| Compound | Space group | Case | Theory | Result | observed |
|---|---|---|---|---|---|
| Hf₂NbZn intermetallic | P4/mmm, #123 | - | r2SCAN | formation energy -0.08 eV/atom | - |
| C | Fd-3m | +1.5% shear strain between [110] and [001] | r2SCAN | energy relative to the unstrained cell 2.332 meV/atom; shear stress 8.781 GPa | - |
| wurtzite ZnSe | P63mc | - | PBEsol | bulk modulus 66 GPa | ZnSe (F-43m): bulk modulus 62.4 GPa |
| Ga5AlP4As2 | P3m1 | +1% uniaxial strain along [11-20] | PBEsol | lowest optical phonon at the zone centre (negative if imaginary) 41.09 cm⁻¹ | - |